DFT results

We ran PBE+D3(BJ) on W2S3Te [P-6m2] (P3m1 order with 15% unlike pairs) and found that its average volume per atom is 18.9 A^3/atom. When rhombohedral MoSeTe [R3m, rhombohedral] (+2.4% biaxial strain in the (0001) plane) is calculated with PET-OMat-S+D3(BJ) (machine-learned potential), the strain energy is 14.31 meV per atom and the mean in-plane normal stress in the tension-positive convention is 4.264 GPa. When rhombohedral SrCaSTe [R3m, rhombohedral] (-2% uniaxial strain along [0001]) is calculated with DFT (PBE), the average volume per atom is 29.9 A^3/atom. We ran DFT (PBE) on RbBe2BO3F2 [R32] (on the lattice of CsBe2BO3F2) and found that its ⟨dNN⟩ is 1.645 Å and its ⟨dNN⟩ (Rb site, 6-fold coordination) is 2.999 Å. When monoclinic SnGe₃Si₂N₈ [Pm, monoclinic] (+1.5% shear strain between [001] and [010]) is calculated with DFT (PBE) (remark: doubtful), the hole effective mass (harmonic mean over directions) is 1.565 m₀. When L21 AlTaRu₂ is calculated with AM05+SOC, the N(E) within ~0.2 eV of EF is 0.037 states/eV per atom. When MgCaO2 [R-3m] (+2% biaxial strain in the (11-20) plane, other dimensions held) is calculated with rigid-ion Morse (force field), the strain energy is 8.686 meV per atom and the mean in-plane normal stress in the tension-positive convention is 5.722 GPa. We ran DFT (PBEsol) on orthorhombic InGaAsSb [Pmm2, orthorhombic] (-1.5% biaxial strain in the (001) plane) and found that its maximum distance from As to its first-shell neighbors is 2.627 Å and its lattice strain perpendicular to the (001) planes is 1.530 %. Experimentally, unstrained PbSnO3 (Fd-3m) has a band gap of 2.8 eV (powder, UV-vis diffuse reflectance). When cubic lead metastannate [Pm-3m, cubic] (on the lattice of PbTiO3) is calculated with GLLB-SC, the calculated min. direct gap is 4.830 eV. In the lab, SnO2 (P42/mnm) shows a band gap of 3.6 eV (300 K, optical). We ran mBJ on hexagonal tin dioxide [P6₂22, hexagonal] and found that its calculated min. direct gap is 4.101 eV. We ran DFT (r2SCAN) on tetragonal copper indium diselenide [P-4m2, tetragonal] (+3% uniaxial strain along [001]) and found that its strain energy is 2.503 meV per atom and its tension-positive uniaxial stress is 1.214 GPa. Experimentally, BiI3 (trigonal layered, R-3) has a band gap of 1.73 eV (bulk). When BiI3 [P-31m] is calculated with PBE+D3(BJ), the calculated energy gap is 2.18 eV. We ran DFT (r2SCAN) on tetragonal lutetium nickel borocarbide [I4/mmm, tetragonal] (-1% biaxial strain in the (110) plane) and found that its N(E) within ~0.2 eV of EF is 0.463 states/eV per atom, its strain energy is 2.910 meV per atom and its mean in-plane normal stress in the tension-positive convention is -4.310 GPa. Experimentally, unstrained SiC (15R, R3m) has an electron mass of 1 m_e. We ran DFT (PBEsol) on 15R-silicon carbide [R3m, rhombohedral] (+0.5% uniaxial strain along [0001]) and found that its effective mass of electrons is 0.35 m₀. When 2H-WSSe (+2% biaxial strain in the (0001) plane) is calculated with GFN1-xTB (tight binding), the hole effective mass (harmonic mean over directions) is 0.622 m₀, the strain energy is 9.455 meV per atom and the mean in-plane normal stress in the tension-positive convention is 4.100 GPa. We ran DFT (PBE) on orthorhombic CsLaZr₂O₆ [Amm2, orthorhombic] (-1% uniaxial strain along [010]) and found that its unit cell dimension a is 8.424 Å, its b-axis lattice constant is 5.882 Å, its cell parameter along the c axis is 6.013 Å, its crystal density is 6.134 g/cm³, its ⟨dNN⟩ is 2.210 Å and its distance from cesium to the closest atom in its first coordination shell is 2.941 Å. When Si2N2O [Cmc21] (+3% biaxial strain in the (010) plane) is calculated with DFT (r2SCAN), the hole effective mass (harmonic mean over directions) is 1.931 m₀. When B27 titanium monosilicide is calculated with PW91, the N(E) within ~0.2 eV of EF is 0.314 states/eV per atom. We ran DFT-LDA on rhombohedral CuAlSSe [R3m, rhombohedral] and found that its calculated energy gap is 0.26 eV. We ran rev-vdW-DF2 on trigonal zirconium ditelluride [P-3m1, trigonal] (+2% biaxial strain in the (0001) plane) and found that its N(E) within ~0.2 eV of EF is 0.302 states/eV per atom and its average band velocity magnitude at EF is 4.673 10⁵ m/s. We ran PBE+D3(BJ) on trigonal TaMoS₃Se [P3m1, trigonal] and found that its crystal density is 6.702 g/cm³, its ⟨dNN⟩ is 2.456 Å, its unit cell dimension a is 3.257 Å, its cell parameter along the c axis is 12.19 Å and its ⟨dNN⟩ (Ta site, 6-fold coordination) is 2.510 Å. When monoclinic Sn₂As₂O₇ [P2₁/c, monoclinic] is calculated with HSE06@PBE, the calculated energy gap is 3.26 eV. We ran DFT (PBE) on orthorhombic MgCd₂CuO₄ [Amm2, orthorhombic] and found that its average volume per atom is 13.9 A^3/atom. When tetragonal ZrGa₃ [I4/mmm, tetragonal] is calculated with DFT (PBEsol), the N(E) within ~0.2 eV of EF is 0.279 states/eV per atom, the average band velocity magnitude at EF is 7.303 10⁵ m/s, the direction-averaged ωp is 5.066 eV, the free-carrier plasma energy in the ab plane is 5.214 eV, the Drude plasma energy ħω_p along the c axis is 4.758 eV and the ρ × λ (directional average) is 15.33 10⁻¹⁶ Ω m². When trigonal GeZr₂O₆ [P-3m1, trigonal] is calculated with DFT (PBE), the hole effective mass (harmonic mean over directions) is 1.013 m₀. When orthorhombic HfCr₂Ta₃N₆ [Pmm2, orthorhombic] is calculated with DFT (PBE), the average volume per atom is 10.5 A^3/atom. We ran DFT (PBE) on tetragonal BaPdO₂ [P4/mmm, tetragonal] and found that its average volume per atom is 16.8 A^3/atom. When ThCr2Si2-type CeNi₂As₂ is calculated with DFT (r2SCAN) (remark: doubtful), the N(E) within ~0.2 eV of EF is 1.089 states/eV per atom, the spin polarization near the Fermi level is 62.83 % and the maximum local spin moment is 0.706 μB. When GeSiO4 [F-43m] is calculated with DFT (PBEsol), the effective mass of electrons is 0.50 m₀. When hexagonal YNiPdAl₃ [P6₃/mmc, hexagonal] is calculated with PET-OMat-S (machine-learned potential) (remark: without LO-TO splitting), the top zone-centre optical mode is 458 cm^-1. We ran PET-MAD-S 1.6 (machine-learned potential) on hexagonal TiNbAlC [P-6m2, hexagonal] (+2% uniaxial strain along [0001]) (remark: without LO-TO splitting) and found that its top zone-centre optical mode is 651 cm^-1. When monoclinic Hf₂TiVN₄ [P2/m, monoclinic] (-2.4% biaxial strain in the (001) plane) is calculated with MACE-MPA-0 (machine-learned potential), the average volume per atom is 10.2 A^3/atom.